Computed values

Within hybrid DFT (HSE06), the (110) surface of rock-salt SrTe in Fm-3m (ending in SrTe over SrTe, from the bulk band edges) is found to have a conduction band minimum below the vacuum level of 2.49 eV. Experiment gives SrTe (Fm-3m) an electron affinity of 2.4 eV (temperature dependence of conductivity and thermionic emission).

the In8As7P(110) surface in F-43m (terminated by In4As4 over In4As3P, from the bulk band edges) was studied in r2SCAN+rVV10, where its conduction band minimum below the vacuum level equals 4.89 eV.

Within DFT (r2SCAN), the Cr2MgS4(100) surface in Fd-3m (terminated by a half layer of Mg over 2 S, from the bulk band edges) is found to have a conduction band minimum below the vacuum level of 4.37 eV.

the MgCaGe(100) surface in Pnma (terminated by Ca over Mg, from the bulk band edges) was studied in hybrid DFT (HSE06), where its conduction band minimum below the vacuum level equals 1.82 eV.

Within r2SCAN+rVV10, the Ba2BS6(001) surface in P21/c (terminated by Ba over S and S, from the bulk band edges) is found to have a conduction band minimum below the vacuum level of 2.51 eV.

Within DFT (r2SCAN), the Pt4BaAs6(11-1) surface in C2/c (terminated by a half layer of Ba over As, from the bulk band edges) is found to have a conduction band minimum below the vacuum level of 3.75 eV.

the olivine Mg2SiO4(100) surface (terminated by Mg over 2 O, from the bulk band edges) was studied in DFT (r2SCAN), where its conduction band minimum below the vacuum level equals 0.22 eV.

the Ta2La2SrN6(001) surface in I4/mmm (terminated by N over La, from the bulk band edges) was studied in hybrid DFT (HSE06), where its conduction band minimum below the vacuum level equals 2.58 eV.

the BaSeF(111) surface in C2/m (terminated by Se over F, from the bulk band edges) was studied in r2SCAN+rVV10, where its conduction band minimum below the vacuum level equals 2.45 eV.

The (10-10) surface of BaCa2Sb2 in P-3m1 (ending in half a plane of Ba over CaSb, from the bulk band edges) was studied in hybrid DFT (HSE06), where its conduction band minimum below the vacuum level equals 1.55 eV.

the cubic MgPb2TeO6(110) surface (terminated by 2 O over Pb2MgTeO2, from the bulk band edges) was studied in hybrid DFT (HSE06), where its conduction band minimum below the vacuum level equals 2.84 eV.

Within DFT (r2SCAN), the MnMg3H7(21-30) surface in P63/mmc (terminated by a half layer of H over 2 H (out of Mg2H3), Mg2H (out of Mg2H3), a half layer of H and Mg2Mn2, from the bulk band edges) is found to have a conduction band minimum below the vacuum level of 2.08 eV.